{"formula": "alpha-Hg3S2Cl2", "sg": "I213", "xc": "r²SCAN+rVV10", "calculated band gap [eV]": 2.43, "measured": "optical gap = 3.2 eV"}
{"formula": "AlHF₂", "sg": "P1", "xc": "HSE", "calculated band gap [eV]": 6.63}
{"formula": "NaN3", "sg": "P4/mbm", "xc": "HSE06+D3", "calculated band gap [eV]": 4.79}
{"formula": "DyBi₃O₆", "sg": "R-3", "xc": "r²SCAN", "remark": "4f levels left out", "calculated band gap [eV]": 2.82}
{"formula": "Co₄Zn₃Ge₃", "sg": "C222", "xc": "r²SCAN", "calculated band gap [eV]": 0.00}
{"formula": "BaMg₂BiSb", "sg": "P3m1", "xc": "HSE", "calculated band gap [eV]": 1.26}
{"formula": "Li₂Sr₂Ta₃O₁₀", "sg": "I4/mmm", "xc": "r²SCAN", "calculated band gap [eV]": 0.00}
{"formula": "Pd₃US₄", "sg": "Pm-3n", "xc": "r²SCAN+rVV10", "calculated band gap [eV]": 0.00}
{"formula": "YCuTe₂", "sg": "P3m1", "xc": "r²SCAN", "calculated band gap [eV]": 0.83, "measured": "YCuTe2 (low-temperature trigonal, P-3m1): band gap = 0.6 eV (ceramic)"}
{"formula": "CdP₂H₆I₂", "sg": "C2/m", "xc": "DD-r²SCANH with spin-orbit coupling", "calculated band gap [eV]": 4.41}
{"formula": "bismuth scandium oxide", "sg": "R-3", "xc": "HSE", "calculated band gap [eV]": 4.02}
{"formula": "BaAcAl6", "sg": "P4/nmm", "xc": "r²SCAN", "calculated band gap [eV]": 0.00}
{"formula": "Ba₆SrO₂(O₂)₅", "sg": "Cm", "xc": "HSE", "calculated band gap [eV]": 3.63}
{"formula": "BaIr2Al2", "sg": "P4/nmm", "xc": "r²SCAN", "calculated band gap [eV]": 0.00}
{"formula": "YBi₂O₄Cl", "sg": "P4/mmm", "xc": "HSE", "calculated band gap [eV]": 2.40, "measured": "optical gap = 2.5 eV (from a Tauc plot that assumes an indirect gap, at an unstated temperature, by diffuse reflectance, on a powder)"}
{"formula": "LiSmS₂", "sg": "R-3m", "xc": "r²SCAN", "remark": "4f levels left out", "calculated band gap [eV]": 2.19}